Crystal  Symmetry  Case  Method  Result  observed
6R-CaGe2  R-3m  -  DFT-PBEsol  density of states at the Fermi level 0.155 states/eV per atom  -
Sc2TaNbSe6  R3  at 2 GPa  DFT-PBE  volume 21.9 Å³/atom  -
wurtzite HgSe  P6$_3$mc  -  DFT (LDA)  volume 28.9 Å³/atom  HgSe (F-43m): volume = 28.07 Å³/atom (diffraction)
CHfMo$_2$N$_2$  I4/mmm  -  SCAN  density of states within about 0.2 eV of the Fermi level 0.515 states/eV per atom  -